Crystal & Space group & Functional & Result & experimental value \\
\hline
LaRhSn & P-62m & r²SCAN & minimum over directions of the r2SCAN phonon-limited resistivity ρ at 300 K 93.43 μΩ-cm; resistivity ratio of the least conductive to the most conductive direction at the r2SCAN level 1.41; phonon-limited resistivity at 77 K from the Ziman formula (r2SCAN) 23.36 μΩ-cm; temperature coefficient of resistivity (TCR) due to electron-phonon scattering at 300 K, calculated with r2SCAN 0.346 % per K; r2SCAN Drude scattering time τ at 300 K 5.7 fs; ħω_p (r²SCAN) 2.72 eV & - \\
Pt3GaB & R32 & r²SCAN & minimum over directions of the r2SCAN phonon-limited resistivity ρ at 300 K 33.92 μΩ-cm & - \\
PdPtSi2 & P21/m & r²SCAN & minimum over directions of the r2SCAN phonon-limited resistivity ρ at 300 K 16.53 μΩ-cm; resistivity ratio of the least conductive to the most conductive direction at the r2SCAN level 1.38; phonon-limited resistivity at 77 K from the Ziman formula (r2SCAN) 3.06 μΩ-cm; temperature coefficient of resistivity (TCR) due to electron-phonon scattering at 300 K, calculated with r2SCAN 0.365 % per K; r2SCAN Drude scattering time τ at 300 K 10.7 fs; ħω_p (r²SCAN) 4.99 eV & - \\
Ta$_{2}$Zr$_{3}$C$_{5}$ & R-3m & r²SCAN & minimum over directions of the r2SCAN phonon-limited resistivity ρ at 300 K 22.54 μΩ-cm; resistivity ratio of the least conductive to the most conductive direction at the r2SCAN level 1.04; phonon-limited resistivity at 77 K from the Ziman formula (r2SCAN) 2.45 μΩ-cm; temperature coefficient of resistivity (TCR) due to electron-phonon scattering at 300 K, calculated with r2SCAN 0.455 % per K; r2SCAN Drude scattering time τ at 300 K 8.0 fs; ħω_p (r²SCAN) 5.14 eV & - \\
MoSi & P2$_{1}$3 & r²SCAN & minimum over directions of the r2SCAN phonon-limited resistivity ρ at 300 K 85.90 μΩ-cm; resistivity ratio of the least conductive to the most conductive direction at the r2SCAN level 1.00; phonon-limited resistivity at 77 K from the Ziman formula (r2SCAN) 14.28 μΩ-cm; temperature coefficient of resistivity (TCR) due to electron-phonon scattering at 300 K, calculated with r2SCAN 0.362 % per K; r2SCAN Drude scattering time τ at 300 K 3.8 fs; ħω_p (r²SCAN) 3.86 eV & - \\
IrCuAl2 & Fm-3m & r²SCAN & minimum over directions of the r2SCAN phonon-limited resistivity ρ at 300 K 11.43 μΩ-cm; resistivity ratio of the least conductive to the most conductive direction at the r2SCAN level 1.00; phonon-limited resistivity at 77 K from the Ziman formula (r2SCAN) 2.23 μΩ-cm; temperature coefficient of the phonon-limited resistivity at 300 K 0.355 % per K; r2SCAN Drude scattering time τ at 300 K 7.9 fs; ħω_p (r²SCAN) 7.38 eV & - \\
Pt$_{5}$Ge$_{2}$ & C2/c & r²SCAN & minimum over directions of the r2SCAN phonon-limited resistivity ρ at 300 K 31.28 μΩ-cm & - \\
Sc$_{3}$As$_{2}$Se & Immm & r²SCAN & minimum over directions of the r2SCAN phonon-limited resistivity ρ at 300 K 16.37 μΩ-cm; resistivity ratio of the least conductive to the most conductive direction at the r2SCAN level 1.07; phonon-limited resistivity at 77 K from the Ziman formula (r2SCAN) 1.80 μΩ-cm; temperature coefficient of resistivity (TCR) due to electron-phonon scattering at 300 K, calculated with r2SCAN 0.383 % per K; r2SCAN Drude scattering time τ at 300 K 17.0 fs; ħω_p (r²SCAN) 4.13 eV & - \\
AlAgPd$_{2}$ & P4/mmm & r²SCAN & minimum over directions of the r2SCAN phonon-limited resistivity ρ at 300 K 3.72 μΩ-cm & - \\
NaAuIn2 & Cmcm & r²SCAN & minimum over directions of the r2SCAN phonon-limited resistivity ρ at 300 K 15.01 μΩ-cm & - \\
Mg3TiNi2 & Fd-3m & r²SCAN & minimum over directions of the r2SCAN phonon-limited resistivity ρ at 300 K 30.53 μΩ-cm; resistivity ratio of the least conductive to the most conductive direction at the r2SCAN level 1.00; phonon-limited resistivity at 77 K from the Ziman formula (r2SCAN) 3.35 μΩ-cm; temperature coefficient of resistivity (TCR) due to electron-phonon scattering at 300 K, calculated with r2SCAN 0.385 % per K; r2SCAN Drude scattering time τ at 300 K 22.0 fs; ħω_p (r²SCAN) 2.70 eV & - \\
Hf4BN2 & Cmcm & r²SCAN & minimum over directions of the r2SCAN phonon-limited resistivity ρ at 300 K 38.65 μΩ-cm & - \\
fcc Ca & Fm-3m & r²SCAN & minimum over directions of the r2SCAN phonon-limited resistivity ρ at 300 K 6.32 μΩ-cm; resistivity ratio of the least conductive to the most conductive direction at the r2SCAN level 1.00; phonon-limited resistivity at 77 K from the Ziman formula (r2SCAN) 1.19 μΩ-cm; temperature coefficient of resistivity (TCR) due to electron-phonon scattering at 300 K, calculated with r2SCAN 0.350 % per K; r2SCAN Drude scattering time τ at 300 K 35.8 fs; ħω_p (r²SCAN) 4.65 eV & - \\
Er$_{6}$C$_{3}$Te$_{2}$ & P-3m1 & r²SCAN & minimum over directions of the r2SCAN phonon-limited resistivity ρ at 300 K 69.68 μΩ-cm; resistivity ratio of the least conductive to the most conductive direction at the r2SCAN level 6.74; phonon-limited resistivity at 77 K from the Ziman formula (r2SCAN) 14.50 μΩ-cm; temperature coefficient of resistivity (TCR) due to electron-phonon scattering at 300 K, calculated with r2SCAN 0.386 % per K; electron mean free time in the Drude model at 300 K 16.2 fs; ħω_p (r²SCAN) 1.76 eV & - \\
Zr5N2 & C2/c & r²SCAN & minimum over directions of the r2SCAN phonon-limited resistivity ρ at 300 K 81.65 μΩ-cm & - \\
SnIn$_{2}$Rh$_{2}$ & P-3m1 & r²SCAN & minimum over directions of the r2SCAN phonon-limited resistivity ρ at 300 K 9.81 μΩ-cm; resistivity ratio of the least conductive to the most conductive direction at the r2SCAN level 1.55; phonon-limited resistivity at 77 K from the Ziman formula (r2SCAN) 2.00 μΩ-cm; temperature coefficient of resistivity (TCR) due to electron-phonon scattering at 300 K, calculated with r2SCAN 0.352 % per K; r2SCAN Drude scattering time τ at 300 K 15.1 fs; ħω_p (r²SCAN) 5.39 eV & - \\
Pd8InTe2 & C2/m & r²SCAN & minimum over directions of the r2SCAN phonon-limited resistivity ρ at 300 K 11.92 μΩ-cm & - \\
IrNi$_{3}$Dy$_{4}$ & Pmm2 & r²SCAN & minimum over directions of the r2SCAN phonon-limited resistivity ρ at 300 K 25.67 μΩ-cm & - \\
PtTe2 & P-3m1 & r²SCAN & minimum over directions of the r2SCAN phonon-limited resistivity ρ at 300 K 32.63 μΩ-cm; resistivity ratio of the least conductive to the most conductive direction at the r2SCAN level 1.03; phonon-limited resistivity at 77 K from the Ziman formula (r2SCAN) 6.40 μΩ-cm; temperature coefficient of resistivity (TCR) due to electron-phonon scattering at 300 K, calculated with r2SCAN 0.349 % per K; r2SCAN Drude scattering time τ at 300 K 11.7 fs; ħω_p (r²SCAN) 3.55 eV & plasma energy 3.43 eV (in the basal plane, at 10 K, from infrared reflectivity, on a single crystal) \\
Pd$_{5}$CaSi & P4/mmm & r²SCAN & minimum over directions of the r2SCAN phonon-limited resistivity ρ at 300 K 7.74 μΩ-cm & - \\
Zr$_{8}$C$_{4}$O$_{3}$ & R-3m & r²SCAN & minimum over directions of the r2SCAN phonon-limited resistivity ρ at 300 K 34.69 μΩ-cm; resistivity ratio of the least conductive to the most conductive direction at the r2SCAN level 2.21; phonon-limited resistivity at 77 K from the Ziman formula (r2SCAN) 3.55 μΩ-cm; temperature coefficient of the phonon-limited resistivity at 300 K 0.429 % per K; r2SCAN Drude scattering time τ at 300 K 10.9 fs; ħω_p (r²SCAN) 3.25 eV & - \\
Y5Pd2Al3 & Cmcm & r²SCAN & minimum over directions of the r2SCAN phonon-limited resistivity ρ at 300 K 102.59 μΩ-cm & - \\
spinel Rh$_{2}$CuS$_{4}$ & Fd-3m & r²SCAN & minimum over directions of the r2SCAN phonon-limited resistivity ρ at 300 K 206.59 μΩ-cm; resistivity ratio of the least conductive to the most conductive direction at the r2SCAN level 1.00; phonon-limited resistivity at 77 K from the Ziman formula (r2SCAN) 31.41 μΩ-cm; temperature coefficient of resistivity (TCR) due to electron-phonon scattering at 300 K, calculated with r2SCAN 0.374 % per K; r2SCAN Drude scattering time τ at 300 K 6.6 fs; ħω_p (r²SCAN) 1.90 eV & - \\
ZrTa2C3 & P-3m1 & r²SCAN & minimum over directions of the r2SCAN phonon-limited resistivity ρ at 300 K 19.35 μΩ-cm; resistivity ratio of the least conductive to the most conductive direction at the r2SCAN level 1.07; phonon-limited resistivity at 77 K from the Ziman formula (r2SCAN) 2.66 μΩ-cm; temperature coefficient of resistivity (TCR) due to electron-phonon scattering at 300 K, calculated with r2SCAN 0.423 % per K; r2SCAN Drude scattering time τ at 300 K 6.1 fs; ħω_p (r²SCAN) 6.32 eV & - \\